Ag₃Au₃Sn₂ (space group Pmm2, orthorhombic) / DFT (LDA) / volume: 17.8 A^3/atom
ZnTa2O6 (space group C2/m), at 20 GPa / DFT (PBEsol) / calculated E_gap: 3.26 eV; vs experiment: ZnTa2O6 (Pbcn) at ambient pressure: band gap 4.36 eV
In5P3As2 (space group I-4m2) / DFT (LDA) / calculated E_gap: 0.00 eV; vs experiment: In5P3As2 (alloy, F-43m): band gap 0.93 eV (film, 4 K, photoluminescence)
CoFeNi (space group I4mm, tetragonal) / DFT (PBEsol) / magnetic moment per atom: 1.60 μB/atom; vs experiment: Fe0.3333Co0.3333Ni0.3333 (alloy, Fm-3m): saturation moment per atom 1.7 μB (5 K, SQUID magnetometry)